Calculated properties

At the r²SCAN level, tetragonal IrPtSn4 (P4/mmm) shows an E_form of -0.40 eV per atom.
According to r2SCAN+U, cubic Ni6PtO8 (Fm-3m) has an E_form of -1.12 eV per atom.
According to r2SCAN+rVV10, rhombohedral GeSb2Te (R3m) has an E_form of -0.01 eV per atom.
At the r²SCAN level, cubic Ca3GaO (Pm-3m) shows an E_form of -1.52 eV per atom.
According to r²SCAN, tetragonal Ti9Si12Se2S (I-4m2) has an E_form of -0.76 eV per atom.
At the r2SCAN+rVV10 level, Zn3BeTe4 (Pmn21) shows an E_form of -0.50 eV per atom.
According to r²SCAN, Sr2NiRuO6 (P4/mbm) has an E_form of -2.00 eV per atom.
According to r²SCAN, orthorhombic CoTeSe (Pbca) has an E_form of -0.21 eV per atom.
According to HSE06+D3, hexagonal ordered W0.75Mo0.25S2 (P-6m2) has an E_form of -0.93 eV per atom.
At the r²SCAN level, orthorhombic CaO3 (Aea2) shows an E_form of -1.54 eV per atom.
According to r²SCAN, orthorhombic RuOs3 (Pmmn) has an E_form of -0.01 eV per atom.
At the r²SCAN level, Zr3Ga (Pm-3n) shows an E_form of -0.32 eV per atom.
At the r²SCAN level, pyrochlore Y2Mn2O7 shows an E_form of -2.95 eV per atom.
At the r²SCAN level, monoclinic CsBa6Zr7O21 (P2/m) shows an E_form of -3.46 eV per atom.
At the r²SCAN level, hexagonal ScCu3Al2 (P6/mmm) shows an E_form of -0.34 eV per atom.
At the r2SCAN+rVV10 level, trigonal Cu9Sn6Sb2 (P-3m1) shows an E_form of 0.04 eV per atom.
At the r²SCAN level, tetragonal Ta2NbC3 (I4/mmm) shows an E_form of -0.68 eV per atom.
At the optB86b-vdW level, TlI-type SnS shows an E_form of -0.53 eV per atom. In the lab, SnS (Pnma) shows a formation enthalpy of -100 kJ/mol (298 K).
At the r²SCAN level, orthorhombic YPt4Cu6Au2 (Immm) shows an E_form of -0.35 eV per atom.
At the r2SCAN+rVV10 level, Bi3Se3S (P21/m) shows an E_form of -0.32 eV per atom.
At the r²SCAN level, YAG (Y3Al5O12) shows an E_form of -3.58 eV per atom. In experiments on Y3Al5O12 (Ia-3d), the formation enthalpy is -7177 kJ/mol (298 K, calorimetry).
At the r2SCAN+rVV10 level, orthorhombic ZnSb2O4 (Pbcm) shows an E_form of -1.47 eV per atom.
According to HSE06, monoclinic SrTiSiO5 (P2_1/c) has an E_form of -3.16 eV per atom.
At the r2SCAN+rVV10 level, Bi2B3Br3 (P1) shows an E_form of -0.38 eV per atom.
At the r²SCAN level, orthorhombic YCuMg2S4 (Cmcm) shows an E_form of -1.58 eV per atom.
At the r²SCAN level, tetragonal Ba2LuZrHO5 (I4mm) shows an E_form of -3.13 eV per atom.
At the r²SCAN level, Ca7Ag24CuF48 (Cm) shows an E_form of -1.98 eV per atom.
At the r²SCAN level, monoclinic K2InCr2VS8 (C2/m) shows an E_form of -1.05 eV per atom.
According to r2SCAN+U, monoclinic Cu2NiMn3O8 (Cm) has an E_form of -1.51 eV per atom.
According to LDA, tetragonal ordered Ta2Se0.5S0.5 (P4/nmm) has an E_form of -0.58 eV per atom.
According to r2SCAN+rVV10, MgAl2SnN4 (Pc) has an E_form of -1.11 eV per atom.
According to HSE06, monoclinic Cu5In2Al3O10 (C2/m) has an E_form of -1.75 eV per atom.